compound & symmetry & system & method & remark & result & measured \\
\hline
TaP & I4$_1$md, No. 109 & -2% strain applied along the [001] axis & r2SCAN meta-GGA & - & computed band gap 0.00 eV & unstrained TaP (I41md): band gap = 0 eV (metallic, no gap) \\
Sc6HfZr & Pmm2 & - & SOGGA11 & doubtful: it includes the strain energy of another functional's geometry & energy of formation 0.03 eV/atom & - \\
Li$_2$InGaSe$_2$Te$_2$ & Aem2, No. 39 & - & PET-OMAD-S+D3(BJ) (machine-learned potential) & - & bulk modulus 31 GPa & - \\
NbCo$_2$ & C2/m, No. 12 & - & PET-OMat-S (machine-learned potential) & - & volume 12.9 Å³/atom & NbCo2 (Fd-3m): volume = 12.95 Å³/atom (diffraction) \\
FeN & I4/mmm & - & r2SCAN meta-GGA & - & transverse speed of sound in a polycrystal 3.436 km/s; elastic Debye temperature 552.7 K & - \\
PdTe2 & P-3m1 & - & HSE06 hybrid DFT & - & density of states within about 0.2 eV of the Fermi level 0.370 states/eV per atom; mean Fermi velocity 6.708 10⁵ m/s & - \\
Al$_4$SnGeTe$_2$ & I$\bar{4}$, No. 82 & - & r2SCAN meta-GGA & - & volume 28.5 Å³/atom & - \\
Zn$_6$LaSc & P4/mmm, No. 123 & - & DFT (PBEsol) & - & volume 17.5 Å³/atom & - \\
C23H12F3NO6S4 & P-1 & - & r2SCAN+D3(BJ) & - & mean electron mass 4.85 m_e & - \\
Mg$_3$MnO$_4$ & Cmmm, No. 65 & - & HSE06 hybrid DFT & - & energy of formation -2.55 eV/atom & - \\
Ti$_4$Ag$_3$AuCd$_8$ & I4/mmm, No. 139 & - & MACE-MPA-0 (machine-learned potential) & without LO-TO splitting & top optical phonon 176 cm-1 & - \\
CoIn$_6$ & P4/mmm, No. 123 & -1% strain applied along the [100] axis & HISS & - & computed band gap 0.00 eV & - \\